Calculated properties

Q: What does DFT-r2SCAN give for Ba₆STeSe₄ (space group No. 12)?
A: The calculated smallest direct gap is 2.467 eV.

Task: estimate the DFT-PBEsol result for NbSe2 (space group P63/mmc).
Answer: density of states within about 0.2 eV of the Fermi level 0.577 states/eV per atom, Drude plasma energy (mean over directions) 3.959 eV, Drude plasma energy (in the basal plane) 4.561 eV, Drude plasma energy (along c) 2.328 eV, resistivity times mean free path, ρλ (mean over directions) 15.77 10⁻¹⁶ Ω m² and resistivity times mean free path, ρλ (in the basal plane) 12.44 10⁻¹⁶ Ω m²
Experiment gives it a plasma energy of 1.21 eV (along c, conductivity sum rule to 8), a plasma energy of 2.71 eV (in the basal plane, from the integrated optical conductivity, on a single crystal) and a plasma energy of 1.21 eV (along c, from the integrated optical conductivity, on a single crystal).